According to vdW-DF-cx, Ge5Si3 [Cm, No. 8] (uniaxially strained by +4.5% along [100]) has a calculated lowest direct band-gap energy E_dir of 0.491 eV. At the rev-vdW-DF2 level, NaAg4Sb2 [R-3m] (+1.5% uniaxial strain along [1-100]) shows an electronic density of states near the Fermi level (within about 0.2 eV) of 0.310 states/eV per atom, a strain energy of 0.581 meV atom⁻¹ and a tension-positive uniaxial stress of 0.519 GPa. At the PBE level, La2SbBi [R-3m, No. 166] shows an electronic density of states near the Fermi level (within about 0.2 eV) of 0.166 states/eV per atom and an avg. Fermi velocity v_F of 5.996 10⁵ m/s. According to TPSS, TiHfTe4 [Cmmm, No. 65] (remark: doubtful: it includes the strain energy of another functional's geometry) has an enthalpy of formation of -0.63 eV atom⁻¹. At the MACE-MPA-0 (machine-learned potential) level, GdS [Fm-3m] (remark: not the ground state) shows a volume of 22.2 Å3/atom. At the PBE+U level, Eu2Pd2Sn [P4/mbm] shows a lattice parameter a of 7.637 Å and a lattice parameter c of 4.298 Å. According to TPSS, a sheet of ZrNBr has a CBM depth below vacuum of 4.58 eV. At the r²SCAN level, WTi3Si8 [Amm2, No. 38] (in the unit cell of Ti3WAl8) shows a calculated electronic band gap of 0.00 eV. According to HSE06@PBE, AlGaSb2 [R3m, No. 160] has a calculated electronic band gap of 0.63 eV. According to PBE, FeMnGe4 [I422, No. 97] (-1% isotropic strain within the (100) plane) has a net spin moment of 0.44 Bohr magnetons per atom. At the PBEsol level, cubic ZrO2 [Fm-3m] (at 6 GPa) shows a calculated lowest direct band-gap energy E_dir of 3.740 eV. In experiments on ZrO2 (monoclinic, P21/c) at ambient pressure, the smallest direct gap is 5.3 eV (electron energy loss spectroscopy). At the AM05 level, YSc2InN4 [I4/mmm] shows a volume of 12.5 Å3/atom. According to PET-OMat-S (machine-learned potential), Ge2Sc2Te5 [Cm, No. 8] (remark: without LO-TO splitting) has a highest-frequency Γ mode without LO–TO splitting of 208 cm^-1. According to PBE, Ni2PdCo3Fe2 [Pmm2, No. 25] (under +3.6% shear between [001] and [010]) has a mean nearest-neighbour distance of 2.474 Å, a min. Co–1NN distance of 2.440 Å and a distance from cobalt to the furthest atom in its first coordination sphere of 2.669 Å. At the PBEsol level, rock-salt TaC [Fm-3m] shows an electronic density of states near the Fermi level (within about 0.2 eV) of 0.311 states/eV per atom and an avg. Fermi velocity v_F of 9.643 10⁵ m/s. At the LDA level, HfTi2VO8 [Pm] (remark: doubtful: it includes the strain energy of another functional's geometry) shows an enthalpy of formation of -3.33 eV atom⁻¹. At the SevenNet-l3i5 (machine-learned potential) level, ZnMgSi2O6 [R3, No. 146] shows a single-crystal elastic constant C44 of 58.41 GPa, a ν (Hill average) of 0.288, an isotropic aggregate V_P of 8.391 km/s, an isotropic aggregate V_S of 4.576 km/s and a θ_D from elastic constants of 725.5 K. At the PET-OMAD-S (machine-learned potential) level, Sr2H2ClBr [P4mm] shows a lowest q = 0 optical phonon frequency ν_opt (minus sign if imaginary) of 88.23 cm^-1. According to RPBE, TiHfCs4Cl12 [R-3m, No. 166] (external pressure of 2 GPa) has a calculated lowest direct band-gap energy E_dir of 2.442 eV. According to PBE, Zr3Ta3Sb2 [Pmm2, No. 25] has an enthalpy of formation of -0.19 eV atom⁻¹. At the MACE-MPA-0 (machine-learned potential) level, TiSnPb2O6 [P4/mmm, No. 123] shows a volume of 13.2 Å3/atom. At the r²SCAN level, ZrSi3C4 [P3m1, No. 156] shows an enthalpy of formation of -0.22 eV atom⁻¹. According to PBE, In2PO5 [P-1] (-0.5% biaxial strain in the (001) plane) (remark: doubtful) has a directional harmonic mean hole mass ⟨1/m_h*⟩⁻¹ of 2.140 m_0. According to PBEsol, Al2RuBiO6 [R3, No. 146] has a net spin moment of 0.10 Bohr magnetons per atom.